DFT results

Task: estimate the HSE06 result for PtTe in Cmcm, #63.
Answer: volume 22.1 A^3/atom
When PtTe (P63/mmc) is measured, the volume is 19.93 Å³/atom (diffraction).

Task: estimate the r²SCAN0 result for B1 BeO (remark: doubtful: it includes the strain energy of another functional's geometry).
Answer: energy difference ΔE with respect to the zincblende phase 493.6 meV/atom

Q: What does LDA give for Ta2W3CN4 in P-6m2, #187 (with the lattice vectors of Ta2Nb3CN4)?
A: The electronic density of states near the Fermi level (within about 0.2 eV) is 0.431 states/eV per atom.

Task: estimate the r²SCAN result for ilmenite-type CuVO3 in R-3, #148.
Answer: volume 9.9 A^3/atom

Task: estimate the PBEsol result for Ba2SrIn in P4mm, #99.
Answer: enthalpy of formation -0.22 eV/atom

Task: estimate the PBEsol result for LaY2NC2 in P-3m1, #164 (remark: without LO-TO splitting).
Answer: ω_max(Γ) 460 1/cm

Q: What does HSEsol give for TaNbTiN3 in Amm2 (on the lattice of TaNbVN3)?
A: The calculated band-gap energy is 0.00 eV.

Q: What does rSCAN give for HfPtCuZn in F-43m, #216 (with the lattice vectors of TaPtCuZn)?
A: The calculated band-gap energy is 0.00 eV.

Task: estimate the M11-L result for BaHfS3 in C2/m, #12.
Answer: directionally averaged hole effective mass (harmonic mean) 0.639 m_e

Task: estimate the N12 result for LaLuNi6Cu4 in P6/mmm, #191.
Answer: electronic density of states near the Fermi level (within about 0.4 eV) 0.716 states/eV per atom and ΔH_mix relative to LaNi3Cu2 (P6/mmm) and LuNi3Cu2 (P6/mmm) 3.560 meV/atom

Q: What does AM05 give for TaCr7 in I4/mmm, #139?
A: The enthalpy of formation is 0.06 eV/atom.

Task: estimate the PBE0-1/3 result for tetragonal SiS2 in I-42d (+1.6% biaxial strain in the (001) plane).
Answer: calculated band-gap energy 5.68 eV